tetragonal ReLaK2N4 (100) [I-4, No. 82], 9.1 Å thick by r²SCAN+SOC (remark: doubtful: it includes the strain energy of another functional's geometry) => surface energy 0.54 J/m2
rhombohedral Ga3InN2As2 (11-20) [R3m, No. 160], 5.4 Å thick by DFT-r2SCAN => ionization potential 5.10 eV
trigonal Sn4InCu2Au [P-3m1, No. 164], substitutional Pt on the Cu site, 1 of 8 replaced by DFT-HSE06 => density of states within about 0.4 eV of the Fermi level 0.370 states/eV per atom
rhombohedral In2S [R-3m, No. 166], neutral S vacancy, 24-site supercell by vdW-DF3-opt1 => density of states within about 0.4 eV of the Fermi level 0.365 states/eV per atom
orthorhombic CaLiSb [Pnma, No. 62], substitutional Mg on the Li site, 1 of 8 replaced by vdW-DF (remark: doubtful: it includes the strain energy of another functional's geometry) => substitution energy 1.27 eV
tetragonal TiS2 [I4_1/amd, No. 141], substitutional Te on the Ti site, 1 of 8 replaced by vdW-DF3-opt1 => calculated gap between filled and empty levels 0.000 eV
La3Pt2Ge4 [C2/m] by DFT-HSE06 (remark: doubtful: it includes the strain energy of another functional's geometry) => formation energy -1.15 eV/atom
tetragonal Ni6GeTe2 [I4mm, No. 107] by AM05 => density of states within about 0.4 eV of the Fermi level 0.688 states/eV per atom
triclinic Hg5Ag3Sc2Y2 [P1, No. 1] by DFT-PBEsol => volume 21.0 Å³/atom
tetragonal ScLa4 (110) [I4/mmm, No. 139], 7.7 Å thick by DFT-HSE06 => work function 2.77 eV
orthorhombic Sn2Cu3Ni3 [Pmmm, No. 47], neutral Ni vacancy (next to 6 Cu, 2 Ni and 4 Sn), 32 atoms per supercell, pure elements as reference by DFT-PBEsol => formation energy 0.62 eV
rhombohedral Mo3N2 (10-11) [R-3c, No. 167], 8.3 Å thick by BEEF-vdW (remark: doubtful: it includes the strain energy of another functional's geometry) => surface energy 2.06 J/m2
Mg4Au3As [R-3m] by WC => density of states within about 0.4 eV of the Fermi level 0.271 states/eV per atom
tetragonal AlZn2SrSi (100) [I4mm, No. 107], 4.2 Å thick by DFT-HSE06 => density of states within about 0.2 eV of the Fermi level 0.359 states/eV per atom
Ba2Sr6Ca [C2/m], (100) surface, 12.6 Å film by HSEsol => work function 2.47 eV
orthorhombic W2TaB4 (100) [Immm, No. 71], 7.7 Å thick by DFT-PBEsol => density of states within about 0.2 eV of the Fermi level 0.535 states/eV per atom
tetragonal ZnRh3La2P4 [P-4m2, No. 115], neutral Rh vacancy (5-fold site), 30-site supercell by MS-B86bl => density of states within about 0.4 eV of the Fermi level 0.347 states/eV per atom
orthorhombic Sn3Sr5 [Fmmm, No. 69] by DFT-r2SCAN => lattice constant a 12.15 Å, lattice constant b 12.15 Å, lattice constant c 16.47 Å
Nb6MoRu [I4/mmm] by SevenNet-0 (machine-learned potential) => volume 17.4 Å³/atom
triclinic SnGeTeS3 [P1, No. 1] by DFT-PBEsol => mean distance from Te to its 2 nearest neighbours 2.653 Å
Hf2ZrTiPd4Ge8 [I4mm] by DFT-HSE06 => density of states within about 0.4 eV of the Fermi level 0.428 states/eV per atom, energy of mixing from HfTiPd2Ge4 and HfZrPd2Ge4 in the P4mm structure 6.954 meV/atom
HgZn4Te5 [I-4m2] by DFT-r2SCAN => electron effective mass 0.09 m_e
rhombohedral PdPtGe4 [R-3m, No. 166], substitutional Au on the Pt site, 1 of 4 replaced by DFT-r2SCAN => lattice constant a 4.274 Å, lattice constant c 20.90 Å, mean distance from the doped site to its 8 nearest neighbours 2.679 Å, change in volume per atom 1.401 %
tetragonal In5TiSc4 (101) [P4/mmm, No. 123], 9.3 Å thick by DFT-PBEsol (remark: doubtful: two programs disagree under PBEsol) => density of states within about 0.2 eV of the Fermi level 0.884 states/eV per atom, largest spin moment on one atom 0.438 μB
orthorhombic NbCuK2S4 [Fddd, No. 70] by DFT-HSE06 => calculated widest gap near the Fermi level 3.033 eV, calculated gap between filled and empty levels 3.033 eV
orthorhombic MgSrGe (001) [Pnma, No. 62], 8.5 Å thick by DFT-r2SCAN => calculated smallest direct gap 0.225 eV
L12 Fe3Ge, substitutional Cu on the Ge site, 1 of 8 replaced by DFT-r2SCAN (remark: doubtful) => net spin moment of the cell 60.91 μB
α-SnSe [Pnma, No. 62] by MS2 => calculated smallest direct gap 0.895 eV [experiment: smallest direct gap = 1.05 eV (orthorhombic layered Pmcn, 300 K, polarised white-light reflection/transmission)]
triclinic MnI4 [P-1, No. 2], substitutional vanadium on the Mn site, 1 of 6 replaced by BEEF-vdW => net spin moment of the cell 16 μB, largest spin moment on one atom 3.245 μB
orthorhombic AlAgTeSe [I2_12_12_1, No. 24] by DFT-r2SCAN => volume 27.6 Å³/atom
rhombohedral In8LuAs9 [R3m, No. 160], widely separated impurity pair by DFT-PBEsol => interaction energy of the pair (negative for attraction) -0.045 eV
Sc4C3 [I-43d], Na substituting for Sc, 1 in 16 by DFT-r2SCAN => lattice constant a 7.205 Å, mean distance from the doped site to its 3 nearest neighbours 2.452 Å, change in volume per atom 0.002 %